Ba3(BO3)P [R3m]
functional: HSE
calculated bandgap energy: 2.4 eV

Cs3FeF5 [C2/c]
functional: r2SCAN+U
cell volume per atom: 23 Å³ per atom

CoH [P6_3mc]
functional: r²SCAN
cell volume per atom: 7 Å³ per atom

Eu2SiO4 [P2_1/m]
functional: GGA-PBE
magnetic moment: 2.0 μB per atom
experimental value: Eu2SiO4 (orthorhombic, Pnma): saturation moment per atom 1.86 μB (single crystal, 0 K)

BaNiF4 [Cmc2_1]
functional: r2SCAN+U
maximum spin polarization of the current over all directions: 0.0 %
max. AM spin splitting: 0.00 eV
mean altermagnetic spin-splitting energy ⟨ΔE⟩: 0.000 eV
energy gain of the most stable altermagnetic configuration over the lowest non-altermagnetic one: -18.6 meV per magnetic atom

Cs3Cd2ZnAs3 [P-62m]
functional: HSEsol
calculated bandgap energy: 0.7 eV

Cd2P2Se6 [P-31c]
functional: HSE
calculated bandgap energy: 2.1 eV
experimental value: Cd2P2Se6 (R-3): band gap 2.29 eV

NbPdP8 [P-31c]
functional: r²SCAN
magnetic moment: 0.1 μB per atom

1T-VCl2
functional: constrained RPA (on PBEsol's bands without spin)
intra-atomic exchange parameter J_cRPA for the frontier d states: 0.41 eV
energy needed to transfer an electron from one ion to another, normalized by its orbitals' broadening from hopping: 2.70
U_cRPA/W for the frontier d states: 2.53
partially screened Coulomb interaction U of the frontier d bands (cRPA): 3.5 eV

CsSrF3 [Pm-3m]
functional: r²SCAN
D_calc: 4.26 g/cc
formation energy ΔEcp relative to the most competing phases: 18 meV per atom
cohesive energy (E_coh): 4.69 eV/atom

CsSn2I5 [Cmmm]
functional: r2SCAN+rVV10
wavenumber of the lowest optical phonon at the Γ point: -39 1/cm
wavenumber of the highest vibrational mode at the Brillouin zone center with TO–LO splitting: 143 1/cm

Laves phase CsBi2 [Fd-3m]
functional: r²SCAN
magnetic moment: 0.0 μB per atom